First-principles data

Experimentally, Er2CdS4 (Fd-3m) has an optical gap of 1.8 eV (spinel, approximate, optical absorption) and a band gap of 1.8 eV (spinel). At the HSE06 level, spinel Er2CdS4 (remark: 4f levels left out) shows a calculated smallest direct band-gap energy E_g,dir of 2.09 eV and a calculated SOC-corrected band gap of 2.04 eV.

According to r2SCAN, SrPbTi2O6 (Amm2) has a ΔH_f of -2.99 eV atom⁻¹.

According to r²SCAN+rVV10, the (110) face of CePdBi (F-43m) has a surface energy per unit area of 1.18 J m⁻².

According to r2SCAN, HfTi5C3 (C2/m) has a G of 111 GPa and an E of 278 GPa.

According to r2SCAN, Sc8Zr24Si (P4/mmm) (no spin) has a ΔH_f of 0.05 eV atom⁻¹.

According to r2SCAN, Tb2Pt2Pb (P4/mbm) has an average volume per atom of 22.5 Å^3/atom.

At the a search for hops corrected in HSE06 (with a learned potential, which alone relaxed some or all structures) level, tetragonal BaO2 (ion: Cu, by: interstitial, directions: 1) shows an E_m (Cu_i, lowest-barrier path, HSE06) of 0.157 eV.

At the r2SCAN level, a neutral missing N atom in MgTa2N3 (P6_3/mcm) (at the N-rich extreme) shows a formation energy of 4.23 eV.

According to r2SCAN, GaPO4 (C2221) has a magnetization M of 0.00 μ_B/atom.

According to r2SCAN, Ga2SiO4 (P6_3) (without spin polarization) has a ΔH_f of -2.10 eV atom⁻¹.

Measurements on YMnO3 (P63cm) find a volume of 12.41 Å³/atom (293 K, diffraction). According to r2SCAN, h-YMnO3 (P6_3cm) has an average volume per atom of 12.3 Å^3/atom.

At the r2SCAN level, Mo2NiB2 (Immm) shows a crystal elongation from the Wulff construction of 1.01, a flatness of the equilibrium crystal shape of 1.05, a dominant facet family's share of the equilibrium crystal shape (ECS) area of 48 %, a mean specific surface energy of the Wulff polyhedron of 3.23 J m⁻², an E_f of a 5 nm nanoparticle of -0.244 eV atom⁻¹ and an equilibrium morphology sphericity of 0.95.